{"formula": "wurtzite AlN(112̄0)", "case": "11.0-Å-thick slab", "xc": "PBEsol", "ionization potential [eV]": 5.9, "measured": "AlN (P63mc): ionisation energy 9.5 eV (air-exposed epitaxial film, unchanged after sputter and anneal, synchrotron ARUPS)"}
{"formula": "Ga3PAs2", "sg": "Imm2", "case": "(010) surface, 5.9 Å film", "xc": "PBE+D3", "ionization potential [eV]": 5.2}
{"formula": "rhombohedral Y₂O₃(0001)", "sg": "No. 167", "case": "7.6-Å-thick slab", "xc": "LDA", "ionization potential [eV]": 4.2}
{"formula": "hexagonal Na₃Sb(0001)", "case": "9.5-Å-thick slab", "xc": "PBEsol", "ionization potential [eV]": 2.8, "measured": "Na3Sb (P63/mmc): ionisation energy 3.1 eV (film, photoelectric threshold energy, photoemission threshold)"}
{"formula": "monoclinic ordered Zr₀.₅Ti₀.₅O₂(110)", "sg": "No. 12", "case": "11.0-Å-thick slab", "xc": "HSE06", "ionization potential [eV]": 8.1}
{"formula": "wurtzite GaP(112̄0)", "sg": "No. 186", "case": "5.8-Å-thick slab", "xc": "PBEsol", "ionization potential [eV]": 5.7, "measured": "GaP (F-43m): ionisation energy 6 eV (approximate)"}
{"formula": "InAl2P3", "sg": "Imm2", "case": "(010) surface, 5.9 Å film", "xc": "PBEsol", "ionization potential [eV]": 5.6}
{"formula": "SnGeO4", "sg": "P-421m", "case": "(001) surface, 6.1 Å film", "xc": "PBE0@PBE", "ionization potential [eV]": 9.7}
{"formula": "β-Si₃N₄(0001)", "case": "4.4-Å-thick slab", "xc": "PBE+D3(BJ)", "ionization potential [eV]": 5.7}
{"formula": "trigonal HfSSe", "sg": "No. 156", "case": "2D sheet, 2-layer stack", "xc": "PBE+D3(BJ)", "ionization potential [eV]": 5.7}
{"formula": "InGaSe2", "sg": "P63mc", "case": "sheet, 2 layers", "xc": "PBE+D3(BJ)", "remark": "doubtful", "ionization potential [eV]": 5.8}
{"formula": "monoclinic ordered Ge₀.₅Si₀.₅O₂(001)", "sg": "No. 14", "case": "9.4-Å-thick slab", "xc": "HSE06@PBE", "ionization potential [eV]": 8.5}
{"formula": "Li3As", "sg": "P6/mmm", "case": "(11-20) surface, 11.3 Å film", "xc": "r2SCAN+D3(BJ)", "ionization potential [eV]": 4.1}
{"formula": "alpha-GeS", "case": "2D sheet, 1L", "xc": "rev-vdW-DF2", "ionization potential [eV]": 5.2, "measured": "GeS (orthorhombic (GeS-type, Pnma)): ionisation energy 5.7 eV (photoemission)"}
{"formula": "rhombohedral InGaAsSb(112̄0)", "sg": "No. 160", "case": "4.4-Å-thick slab", "xc": "PBEsol", "ionization potential [eV]": 5.0}
{"formula": "trigonal Hf₂ZrSe₆", "sg": "No. 162", "case": "2D sheet, 1L", "xc": "PBE+D3(BJ)", "ionization potential [eV]": 5.5}